SnCo4Mn2Sb (I4_1/amd, #141) | PBE | magnetic moment: 1.38 μB per atom; vs experiment: Co2MnSn0.5Sb0.5 (alloy, Fm-3m): saturation moment per atom 1.315 μB (5 K, SQUID)
BPS4 (I-4) | r2SCAN+rVV10 | magnetic moment: 0.00 μB per atom